DFT results

rev-vdW-DF2 run on SnMoSe4 [P-6m2], (0001) plane strained biaxially by -3% finished: volume per atom = 22.6 Å³ per atom
WC run on GaNbC2 [P63mc] finished: volume per atom = 13.4 Å³ per atom
PBEsol run on Rb2LiRhF6 [P-3m1] finished: volume per atom = 15.5 Å³ per atom
PBEsol run on Au2In6Sn [P-3m1] finished: volume per atom = 25.3 Å³ per atom
LDA run on wurtzite aluminum phosphide [P63mc] finished: volume per atom = 20.1 Å³ per atom
PBE+D3(BJ) run on HfZrVSe6 [P3m1] finished: volume per atom = 22.4 Å³ per atom
PBE run on Si6CSn5 [Cm] finished: volume per atom = 22.3 Å³ per atom
PBE run on Ta3TiC4 [Pmmm], -1.5% axial strain in the [010] direction finished: volume per atom = 10.9 Å³ per atom
PBE+D3(BJ) run on W5S6Se4 [Cm], (001) plane strained biaxially by -1.6% finished: volume per atom = 18.0 Å³ per atom
PBEsol run on CuHg4As3 [P-6m2] finished: volume per atom = 22.1 Å³ per atom
LDA run on In2NP [P3m1], (10-10) plane strained biaxially by +0.8% finished: volume per atom = 19.9 Å³ per atom
revTPSS run on Sn5Ge3Si2 [Cm] finished: volume per atom = 27.5 Å³ per atom
PBE run on B1 potassium fluoride finished: volume per atom = 19.9 Å³ per atom [experiment: volume = 19.11 Å³/atom (diffraction)]
PBE run on orthorhombic CsPbCl3 [Pnma] finished: volume per atom = 35.5 Å³ per atom [experiment: CsPbCl3 (Pm-3m): volume = 35.22 Å³/atom (diffraction)]
rev-vdW-DF2 run on MoVTe4 [P-6m2] finished: volume per atom = 25.2 Å³ per atom
PET-OMat-S (machine-learned potential) run on SnGe2Te3 [P-3m1], +4.5% axial strain in the [11-20] direction finished: volume per atom = 29.4 Å³ per atom
PBE+D3(BJ) run on Zn5Se3Te2 [Imm2] finished: volume per atom = 25.1 Å³ per atom
rev-vdW-DF2 run on beta-tin monosulfide [Cmcm] finished: volume per atom = 24.1 Å³ per atom [experiment: SnS (Pnma): volume = 24.54 Å³/atom (diffraction)]
r2SCAN+rVV10 run on NbW3Se8 [Pmm2] finished: volume per atom = 21.1 Å³ per atom
PET-OMat-S (machine-learned potential) run on TiTaSi4 [F222], +4.5% uniaxial strain along [100] finished: volume per atom = 14.9 Å³ per atom
PBEsol run on AuBiS2 [P3m1], pressurized to 6 GPa finished: volume per atom = 23.1 Å³ per atom
SevenNet-l3i5 (machine-learned potential) run on Tl-2201 (Tl-2201) [I4/mmm] finished: volume per atom = 16.6 Å³ per atom [experiment: Tl2Ba2CuO6 (Cmce): volume = 15.87 Å³/atom (diffraction)]
PBE+D3(BJ) run on GaAlSeS [P3m1] finished: volume per atom = 22.9 Å³ per atom
PBE run on tetragonal magnesium hydride, pressurized to 4 GPa finished: volume per atom = 9.5 Å³ per atom [experiment: MgH2 (P42/mnm) at ambient pressure: volume = 10.27 Å³/atom (diffraction)]
MACE-MPA-0+D3(BJ) (machine-learned potential) run on Y2SrTiO6 [R32] finished: volume per atom = 15.0 Å³ per atom
GFN1-xTB (tight binding) run on rock-salt TiN [Fm-3m], +1.6% uniaxial strain along [111] finished: volume per atom = 9.2 Å³ per atom [experiment: unstrained TiN (Fm-3m): volume = 9.49 Å³/atom (diffraction)]
MACE-MPA-0 (machine-learned potential) run on GaAl2N3 [Cm], 50% unlike-species pairs, Cm ordering finished: volume per atom = 11.0 Å³ per atom
PET-OMat-S (machine-learned potential) run on CuAl3 [R-3m], (11-20) plane strained biaxially by +0.5% finished: volume per atom = 15.1 Å³ per atom
MACE-MPA-0 (machine-learned potential) run on ZrGeO4 (zirconium germanate) [P21/m], pressurized to 6 GPa finished: volume per atom = 11.2 Å³ per atom [experiment: ZrGeO4 (I41/a) at ambient pressure: volume = 10.41 Å³/atom (diffraction)]
PBE run on PdTiGe [P4/nmm] finished: volume per atom = 16.3 Å³ per atom [experiment: PdTiGe (P-62m): volume = 15.52 Å³/atom (293 K, diffraction)]
PET-OMat-S (machine-learned potential) run on ZnSnH6 [Imma] finished: volume per atom = 14.9 Å³ per atom
LDA run on CsHgSb [P63/mmc] finished: volume per atom = 37.9 Å³ per atom